Simulation summary

rhombohedral VB$_3$ (space group R$\bar{3}$m), -1.6% uniaxial strain parallel to [1$\bar{1}$00]
functional: PBEsol
average volume per atom: 8 Å3/atom

ZrRuSi (space group P-62m)
functional: PET-OMat-S (machine-learned potential)
formation enthalpy: -0.9 eV/atom

orthorhombic TaMoW$_6$ (space group Cmmm)
functional: PBEsol+DMFT
largest screened d-shell local moment in the paramagnetic phase: 0.057 μB
largest unscreened (instantaneous) d-shell local moment: 1.718 μB
mass enhancement factor: 1.010

orthorhombic VW$_3$Se$_8$ (space group Pmm2)
functional: optPBE-vdW
formation enthalpy: -0.6 eV/atom

trigonal RuCo$_3$Ni$_4$Ge$_4$ (space group P3m1)
functional: r²SCAN
calculated energy band gap: 0.0 eV

RuMo4Ni (space group P3m1), at 2.5 GPa
functional: r²SCAN
average volume per atom: 15 Å3/atom

trigonal LaDyCu$_2$Si$_2$ (space group P$\bar{3}$m1)
functional: HSE06
degree of spin polarisation around E$_F$: -82.59 %
largest local magnetic moment (spin contribution): 4.774 μB

chalcopyrite AgGaS$_2$
functional: LDA
formation enthalpy: -0.6 eV/atom
measured: formation enthalpy -302.8 kJ/mol (298 K, EMF)

monoclinic NaH$_3$NBr (space group P2$_1$)
functional: MACE-MPA-0+D3(BJ) (machine-learned potential)
remark: without LO-TO splitting
highest optical phonon frequency at Γ: 3452 cm⁻¹

tetragonal BaLuCuNiO$_5$ (space group P4mm)
functional: r²SCAN
formation enthalpy: -2.2 eV/atom

HfZrPt2Pd4 (space group P4/mmm)
functional: WC
reflectivity R(λ = 589 nm): 62.88 %
index of refraction at 589 nm: 5.866
optical extinction coefficient at a wavelength of 589 nm: 4.008
index of refraction at 193 nm: 1.175
optical extinction coefficient at a wavelength of 193 nm: 2.159

monoclinic TaMo$_3$S$_7$Se (space group Cm)
functional: HSE06+D3(BJ)
calculated energy band gap: 0.0 eV

cubic CaSn$_3$ (space group Pm$\bar{3}$m)
functional: LDA
remark: doubtful
DOS within ~0.2 eV of E$_F$: 0.396 states/eV per atom
avg. Fermi velocity v$_F$: 5.137 10⁵ m/s

tetragonal Na$_2$HI (space group P4/mmm)
functional: PBEsol+D3
transverse elastic wave velocity in the polycrystal: 2.087 km s⁻¹
elastic-constant Debye temperature T$_D$: 232.8 K

tetragonal Ag$_2$SrSnSe$_4$ (space group I$\bar{4}$2m)
functional: r²SCAN
average volume per atom: 27 Å3/atom

MgNb3Ir2NiIn2 (space group Amm2)
functional: r2SCAN+rVV10
DOS within ~0.2 eV of E$_F$: 0.466 states/eV per atom

monoclinic ordered CaAgBiSe$_{1.5}$S$_{1.5}$ (space group Pm)
functional: PBEsol
calculated smallest direct gap: 1.164 eV

tetragonal BaLaS$_2$F (space group P4/nmm)
functional: PET-MAD-S 1.6+D3(BJ) (machine-learned potential)
C$_{44}$: 12.08 GPa
isotropic Poisson ratio (VRH): 0.330
longitudinal wave speed c$_L$ in a polycrystal: 4.133 km s⁻¹
transverse elastic wave velocity in the polycrystal: 2.084 km s⁻¹
elastic-constant Debye temperature T$_D$: 236.0 K

triclinic C$_{14}$H$_4$S$_{12}$ (space group P$\bar{1}$)
functional: r2SCAN+D3(BJ)
average volume per atom: 15 Å3/atom
measured: volume 15.67 Å³/atom (292 K, diffraction)

monoclinic GaBr$_2$I (space group C2/m)
functional: HLE16
average electron effective mass: 3.10 m0

Mg3Cu2In2 (space group R-3m)
functional: LDA
remark: doubtful: it includes the strain energy of another functional's geometry
formation enthalpy: -0.1 eV/atom

Hf2ZrSiSe8 (space group P-42m)
functional: HSE06
calculated smallest direct gap: 0.999 eV
median optical transition energy: 4.412 eV

tetragonal Pb$_2$YFe$_3$O$_8$ (space group P4/mmm), constrained to the Ba$_2$YFe$_3$O$_8$ lattice
functional: r²SCAN
net spin moment: 1.0 μB/atom

monoclinic MgPbZn$_2$Se$_2$S$_2$ (space group Cm)
functional: PBEsol
ε(0): 16